We ran hybrid DFT (HSE06) on HfZn5 (Cmmm) and found that its calculated electronic band gap is 0.0 eV.

We ran hybrid DFT (HSE06) on C2GeSi (R3m) (+1% [0001] uniaxial strain) and found that its calculated minimum vertical band gap is 2.917 eV.

We ran Vashishta (force field) on SiO2 (P6322) (+1.6% uniaxial strain along [0001]) and found that its softest optical mode frequency at q = 0 (negative if unstable) is -82.45 cm^-1.

When body-centered cubic Ta ((111)-plane biaxial strain: -1.5%) is calculated with hybrid DFT (HSE06), the average volume per atom is 18 Å³/atom. Experimentally, unstrained Ta (Im-3m) has a volume of 18.06 Å³/atom (diffraction).

We ran DFT (r2SCAN) on AsIn3Sb2 (Imm2) and found that its average volume per atom is 33 Å³/atom.

When CoCuHfSi2 (I-4m2) is calculated with r2SCAN+rVV10, the density of states within about 0.2 eV of the Fermi energy is 0.633 states/eV per atom.

When S3SeSnTa (P3m1) is calculated with rev-vdW-DF2 (remark: without LO-TO splitting), the ω_max(Γ) is 340 cm^-1.

When Mg2STe4Zn3 (R3m) ((11-20)-plane biaxial strain: +1.5%) is calculated with MACE-MPA-0+D3(BJ) (machine-learned potential), the strain energy is 3.326 meV per atom and the mean in-plane stress σ∥ (positive = tensile) is 1.258 GPa.

We ran DFT (PBEsol) on Al2Co3V (P4/mmm) (-2.4% [001] uniaxial strain) (remark: without LO-TO splitting) and found that its ω_max(Γ) is 386 cm^-1.

We ran HSE06+BSE on C5Si4Sn (I-4) and found that its index of refraction n at a wavelength of 589 nm accounting for electron-hole attraction is 2.815.

We ran PBEsol+DMFT on AgAuMgTi (F-43m) and found that its max. long-lived d moment (PM state) is 0.334 μB, its maximum instantaneous local moment of a d shell is 1.786 μB and its quasiparticle mass enhancement is 1.284.

When LiMg2AlSe4 (I-4) is calculated with PET-MAD-S 1.6 (machine-learned potential), the Voigt–Reuss–Hill shear modulus is 19.48 GPa, the polycrystalline Young's modulus (Hill) is 50.97 GPa, the C11 is 60.38 GPa, the C12 is 37.46 GPa, the C13 is 35.63 GPa and the C33 is 59.92 GPa.

When Au2ScZn (Fm-3m) is calculated with TM, the average volume per atom is 17 Å³/atom.

When C4HfNbTa2 (Pmmm) (using the VTa2NbC4 cell parameters) is calculated with HISS, the density of states within about 0.2 eV of the Fermi energy is 0.235 states/eV per atom.

We ran hybrid DFT (HSE06) on CuO2SeSr2 (P4/mmm) and found that its density of states within about 0.4 eV of the Fermi energy is 0.145 states/eV per atom.

When L21 AlTiZr2 is calculated with DFT-LDA, the net magnetic moment μ is 0.1 Bohr magnetons per atom.

When Zn3MoO6 (R3) (+2% biaxial strain in the (0001) plane, other dimensions held) is calculated with RS-DDH, the calculated electronic band gap is 3.7 eV.

We ran r2SCAN+D3(BJ) on CaNTl (P4/nmm) and found that its density of states within about 0.2 eV of the Fermi energy is 0.137 states/eV per atom.

When GeO4Zr (Cmmm) (-2.25% [100] uniaxial strain) is calculated with DD-r2SCANH, the calculated minimum vertical band gap is 3.888 eV.

When AgCdNaSiTe4 (I-4) is calculated with DFT (PBEsol) (remark: doubtful), the average high-frequency dielectric constant is 8.369 and the zero-frequency electronic refractive index (directional average) is 2.893.

We ran DFT (PBEsol) on Ge2HfTi (R-3m) and found that its elastic-constant Debye temperature TD is 281.1 K.

We ran DFT (PBEsol) on NaCl-type SbY and found that its average volume per atom is 29 Å³/atom. Experiment gives SbY (Fm-3m) a volume of 29.28 Å³/atom (diffraction).

We ran optB86b-vdW on HfPt2S6 (R-3) and found that its enthalpy of formation is -0.8 eV per atom.

We ran PET-OMAD-S+D3(BJ) (machine-learned potential) on In2N5Sc2Y (R-3m) ((0001)-plane biaxial strain: -0.75%) and found that its average volume per atom is 12 Å³/atom.

When Hg2MgTe4Zn (Pmm2) is calculated with hybrid DFT (HSE06), the calculated minimum vertical band gap is 1.133 eV and the orientationally averaged effective hole mass (harmonic average) is 0.190 mₑ.

We ran MACE-MPA-0 (machine-learned potential) on CuMnNi (I4mm) (remark: doubtful: the cell is unstable against strain in DFT) and found that its Voigt–Reuss–Hill shear modulus is 37.55 GPa, its polycrystalline Young's modulus (Hill) is 104.0 GPa, its C11 is 156.8 GPa, its C12 is 156.4 GPa, its C13 is 125.4 GPa and its C33 is 236.4 GPa.

When B20 CoSi (P213) ([111] axis strained by +3%, remaining dimensions unchanged) is calculated with DFT (PBEsol) (remark: without LO-TO splitting), the ω_max(Γ) is 422 cm^-1. In the lab, unstrained CoSi (P213) shows a highest zone-centre phonon of 420 cm⁻¹ (single crystal, infrared reflectivity).

We ran DFT (r2SCAN) on AlCuPt2 (I4/mmm) and found that its average volume per atom is 14 Å³/atom.

We ran DFT-LDA on Ga4NPSb2 (Amm2) and found that its enthalpy of formation is -0.1 eV per atom.

We ran PET-OMat-S (machine-learned potential) on Ir2MnTa (P4/mmm) and found that its average volume per atom is 15 Å³/atom.

We ran SCAN+rVV10 on orthorhombic S2Si and found that its calculated minimum vertical band gap is 3.465 eV.

We ran DFT (r2SCAN) on NbO4Y (P2/c) and found that its orientationally averaged effective hole mass (harmonic average) is 1.776 mₑ and its highest zone-center phonon frequency of the computed cell is 804.8 cm^-1.